Cu₃Sn (Cmcm) by r²SCAN => shear modulus G 48 GPa, Young's modulus 127 GPa; vs experiment: shear modulus 46.7 GPa (by the pulse-echo method), Young's modulus 123.2 GPa (by the pulse-echo method)
Ca3YPt4 (Pm) by r²SCAN => shear modulus G 32 GPa, Young's modulus 83 GPa
Al7C3N3 (P63mc) by r²SCAN => shear modulus G 113 GPa, Young's modulus 281 GPa
TaW3 (Immm) by r2SCAN+rVV10 => shear modulus G 135 GPa, Young's modulus 351 GPa
Zr₂TlC MAX phase by r²SCAN => shear modulus G 82 GPa, Young's modulus 202 GPa
CaMn3Al9 (C2/m) by r²SCAN => shear modulus G 66 GPa, Young's modulus 156 GPa
MgZn₄O₅ (Cmc2₁) by r²SCAN => shear modulus G 44 GPa, Young's modulus 119 GPa
LiOsGe₄ (I4/mcm) by r²SCAN => shear modulus G 81 GPa, Young's modulus 192 GPa